Calculated properties

crystal	symmetry	system	measured	functional	remark	average volume per atom [A^3/atom]
ordered GaP$_{0.5}$As$_{0.5}$	P3m1, #156	-0.5% equibiaxial strain in (0001)	-	r2SCAN	-	21.3
KSeBiS	Cm, #8	-	-	MACE-MPA-0 (machine-learned potential)	doubtful: this method may have relaxed the cell to another structure than the given one	35.2
cuprite dicopper oxide	-	-	volume = 12.97 Å³/atom (diffraction)	PBEsol	-	12.6
MgScCu$_{2}$	Fm$\bar{3}$m, #225	-1% equibiaxial strain in (111)	-	HSE06	-	16.2
A15 Nb$_{3}$Ga	Pm$\bar{3}$n, #223	-	volume = 17.21 Å³/atom (diffraction)	r2SCAN	-	17.2
CuHg$_{2}$AlSeS$_{3}$	Cm, #8	-	-	HSE06	-	23.0
WNbGe$_{2}$	P$\bar{6}$m2, #187	-	-	LDA	-	15.8
CsAgSn$_{2}$O$_{3}$	C2, #5	-	-	r2SCAN	-	23.2
MgLaCuGa	F-43m	-	-	MS-B86bl	-	21.4
GaAl$_{4}$N$_{2}$Sb$_{3}$	I$\bar{4}$m2, #119	-	-	r²SCAN+SOC	-	19.5
ScInAl2N4	P-4m2	+0.8% biaxial strain in the (001) plane	-	HSE06	-	12.6
LaTeCl	P4/nmm, #129	-	-	WC	-	27.5
thiophosphoryl trifluoride	Pmn2$_{1}$, #31	at a pressure of 0.5 GPa	-	rVV10	doubtful: two programs disagree under rVV10	17.5
Cd$_{3}$HgSb$_{4}$As$_{4}$	R3m, #160	-	-	r2SCAN	-	25.6
HfSc$_{3}$Co$_{2}$	Fmm2, #42	-	-	r2SCAN	-	18.3
zirconium trialuminide	P4/mmm, #123	-	Al3Zr (I4/mmm): volume = 17.28 Å³/atom (diffraction)	rSCAN	-	17.8
CaAgAsO4	Cmcm	-	-	r2SCAN	-	13.9
EuSb2O4I	P4/mmm	-	-	MACE-MPA-0 (machine-learned potential)	-	18.2
MoSTe	R3m	-1% biaxial strain in the (0001) plane	-	PET-OMAD-S+D3(BJ) (machine-learned potential)	-	18.7
hexagonal antiperovskite Ba$_{3}$NSb	P6$_{3}$/mmc, #194	-	-	rev-vdW-DF2	-	34.0
scheelite scandium orthovanadate	-	-	ScVO4 (I41/amd): volume = 11.79 Å³/atom (296 K, diffraction)	PET-OMat-S (machine-learned potential)	-	10.8
ordered MgAl$_{2.5}$In$_{0.5}$	C222, #21	-	-	PBEsol	-	18.5
Ca$_{2}$LaNbO$_{6}$	R3, #146	-2% equibiaxial strain in (0001)	-	r²SCAN+rVV10	-	14.0
LaZr2Ga2	I4/mmm	-	-	MS-PBEl	-	23.6
Rb$_{2}$AuCuSe$_{2}$	C2/m, #12	uniaxial [001] strain of -2%	-	PBEsol	-	33.2
Ca$_{4}$Sn$_{2}$Te$_{3}$Se$_{3}$	C2/m, #12	-	-	r2SCAN	-	29.7
zinc silicon nitride	R$\bar{3}$m, #166	at a pressure of 4 GPa	-	PET-OMat-S+D3(BJ) (machine-learned potential)	-	8.4
CH$_{5}$NO$_{2}$	Pc, #7	at a pressure of 4 GPa	-	HSE06+D3(BJ)	-	7.4
SnGe$_{4}$SiN$_{8}$	R3m, #160	-	-	r2SCAN	-	10.2
HfFe$_{4}$Pd	F$\bar{4}$3m, #216	-	-	WC	-	12.9
Cu2Pt	Cmcm	-	-	BEEF-vdW	-	13.6
Ba$_{2}$RuInO$_{6}$	Fm$\bar{3}$m, #225	+1.5% equibiaxial strain in (111)	unstrained Ba2RuInO6 (P-3m1): volume = 14.34 Å³/atom (diffraction)	SevenNet-0 (machine-learned potential)	not the ground state	14.7